Simulation summary

Crystal, Space group, System, expt., Functional, Remark, Result
tetragonal AuAgCu2, P4/mmm, -, -, revPBE, doubtful: it includes the strain energy of another functional's geometry, formation energy per atom 0.0 eV per atom
β-NaFeO2-type MgSiN2, -, (001) in-plane biaxial strain of +1.6%, -, PBEsol+D3, -, electron effective mass 0.33 m0
cubic diamond (C), -, (001) in-plane biaxial strain of +3.6%, "unstrained C (Fd-3m): volume = 5.67 Å³/atom (283 K, diffraction)", SCC-DFTB (tight binding), -, average volume per atom 6 Å³ per atom
CuPt-ordered InGaAs2, R3m, -, -, RPBE, doubtful: it includes the strain energy of another functional's geometry, ΔE relative to P3m1 -10.39 meV atom⁻¹
tetragonal ordered LiTa0.5Nb0.5O3, P4/mmm, -, -, MACE-MPA-0 (machine-learned potential), -, average volume per atom 13 Å³ per atom
orthorhombic YAlPb, Cmcm, -, -, SevenNet-l3i5 (machine-learned potential), doubtful: it relaxed to a cell whose proportions differ from the given one's by over 8%, lowest Γ-point phonon frequency excluding acoustic modes (imaginary reported as negative) 55.95 cm-1
monoclinic ordered SnPtS3.5Se0.5, Cm, +1.5% axial strain in the [100] direction, -, optB88-vdW, -, harmonic mean of the directional hole effective masses 1.034 m0
hexagonal NaSnP, P63mc, (10-10) in-plane biaxial strain of +3%, -, r2SCAN, without LO-TO splitting, top zone-centre optical mode 316 cm-1